Simulation summary

| Compound | Symmetry | System | Functional | Remark | Result | experimental value |
|---|---|---|---|---|---|---|
| Zr2PdAl2 | P4/mbm | - | r²SCAN | elastically unstable | D_calc 6.17 g/cm³ | - |
| Sn₅Co₄ | P2₁/m, no. 11 | - | r²SCAN | - | average QTAIM charge of Co -0.25 e; average QTAIM charge of Sn 0.20 e | - |
| Li₁₀N₃Br | P6̄m2, no. 187 | - | r²SCAN | - | electron density-of-states effective mass 0.46 mₑ; effective conduction band density of states (300 K) 7.9e+18 cm⁻³; energy separation between the two lowest conduction bands 1.32 eV; hole effective mass mp* 2.3 mₑ; mh* (DOS) 3.3 mₑ; effective density of states in the valence band at 300 K 1.5e+20 cm⁻³ | - |
| Sc2MgFe | P4/mmm | - | r²SCAN | - | unsigned quadrupole coupling constant (QCC) of Mg 2.22 MHz; maximum magnesium nuclear quadrupole resonance (NQR) frequency 0.665 MHz; Vzz at the Fe nucleus 2.38 ×10²¹ V/m²; EFG asymmetry parameter η at the Fe site 0.00 | - |
| Ti₅TlSe₈ | C2/m, no. 12 | - | HSE | - | theoretical smallest direct gap 0.61 eV | - |
| Ba8Pd2In3 | C2/m | - | r²SCAN | - | average QTAIM atomic volume of Ba 35.9 Å³; average QTAIM atomic volume of Pd 44.8 Å³; average QTAIM atomic volume of In 53.5 Å³ | - |
| Zn₆Au₄Ca | P6̄m2, no. 187 | - | r²SCAN | - | PDOS(EF) of calcium 3d orbitals per eV per atom of Ca 0.49; PDOS(EF) of gold 5d orbitals per eV per atom of Au 0.061; PDOS(EF) of zinc 3d orbitals per eV per atom of Zn 0.006 | - |
| Ga₂Au₂MgLa | P3̄m1, no. 164 | - | r²SCAN | - | formation energy -0.71 eV atom⁻¹ | - |
| MgF₂ | Pa3̄, no. 205 | - | r²SCAN | - | Vzz at the Mg nucleus 1.36 ×10²¹ V/m²; EFG asymmetry parameter η at the Mg site 0.00; unsigned quadrupole coupling constant (QCC) of Mg 6.54 MHz; maximum magnesium nuclear quadrupole resonance (NQR) frequency 1.96 MHz; Vzz at the F nucleus -4.88 ×10²¹ V/m²; EFG asymmetry parameter η at the F site 0.00 | MgF2 (P42/mnm): field gradient asymmetry 0.32 (for Mg, at the Mg site, by nuclear magnetic resonance, on a powder), quadrupole coupling 3.51 MHz (for Mg, for ²⁵Mg, by nuclear magnetic resonance, on a powder) |
| BaSi₂O₅ | C2/c, no. 15 | - | r²SCAN | - | Ba 5p PDOS per atom integrated over occupied states 5.9; Ba 5p-band center vs. VBM (occupied states) -9.88 eV; Si 3p PDOS per atom integrated over occupied states 0.9; Si 3p-band center vs. VBM (occupied states) -4.45 eV; O 2p PDOS per atom integrated over occupied states 5.2; O 2p-band center vs. VBM (occupied states) -2.45 eV | - |
| MnMoSc | Imma, no. 74 | - | r²SCAN | - | N(EF) 0.71 per eV per atom | - |
| SnSr₂O₂Se₂ | C2/m, no. 12 | Mössbauer hyperfine parameters of 119Sn | r²SCAN | - | Sn isomer shift δ (vs. CaSnO₃ or SnO₂) 0.90 mm/s; quadrupole splitting ΔEQ of Sn 1.97 mm/s; Vzz at the Sn nucleus -23.8 ×10²¹ V/m²; EFG asymmetry parameter η at the Sn site 0.01 | - |